First-principles data

yttrium aluminum sulfide (Y$_{6}$AlS$_{4}$) (Cmcm, #63) | r²SCAN | volume: 23.2 Å³/atom
francium lithium americium iodide (Fr$_{2}$LiAmI$_{6}$) (Fm$\bar{3}$m, #225) | r2SCAN+rVV10 | volume: 43.2 Å³/atom
C$_{7}$H$_{8}$O (P2$_{1}$, #4) | r2SCAN+rVV10 | volume: 8.8 Å³/atom; vs experimental value: volume 9.56 Å³/atom (210 K, diffraction)
C8H16N2O3 (P-1) | r2SCAN+rVV10 | volume: 7.9 Å³/atom
intermetallic Ti$_{2}$RhCu (P4/mmm, #123) | r²SCAN | volume: 14.5 Å³/atom
Ba6NiAg2 (P21/c) | r²SCAN | volume: 44.3 Å³/atom
barium copper phosphide (BaCu$_{4}$P$_{2}$) (Cmmm, #65) | r²SCAN | volume: 17.3 Å³/atom
intermetallic Sr$_{2}$CaRh$_{4}$Sn$_{3}$ (P$\bar{4}$m2, #115) | r²SCAN | volume: 22.7 Å³/atom
cobalt beryllium germanide (Co$_{6}$Be$_{5}$Ge) (Cmmm, #65) | r²SCAN | volume: 9.0 Å³/atom
TiNb2Te4Se2 (R3m) | r2SCAN+rVV10 | volume: 25.7 Å³/atom
Ta5Nb4Al (C2/m) | r²SCAN | volume: 17.8 Å³/atom
intermetallic V$_{5}$Mo (P$\bar{3}$m1, #164) | r²SCAN | volume: 13.8 Å³/atom
intermetallic PtAu$_{2}$Sn$_{4}$ (C2/m, #12) | r²SCAN | volume: 23.1 Å³/atom
Sr3Si8P14 (P21/c) | r²SCAN | volume: 21.6 Å³/atom
C$_{4}$H$_{14}$N$_{2}$O$_{6}$S$_{2}$Zn (C2/c, #15) | r2SCAN+rVV10 | volume: 9.7 Å³/atom; vs experimental value: volume 9.91 Å³/atom (296 K, diffraction)
intermetallic SrMg$_{2}$IrZn (P4/mmm, #123) | r²SCAN | volume: 24.4 Å³/atom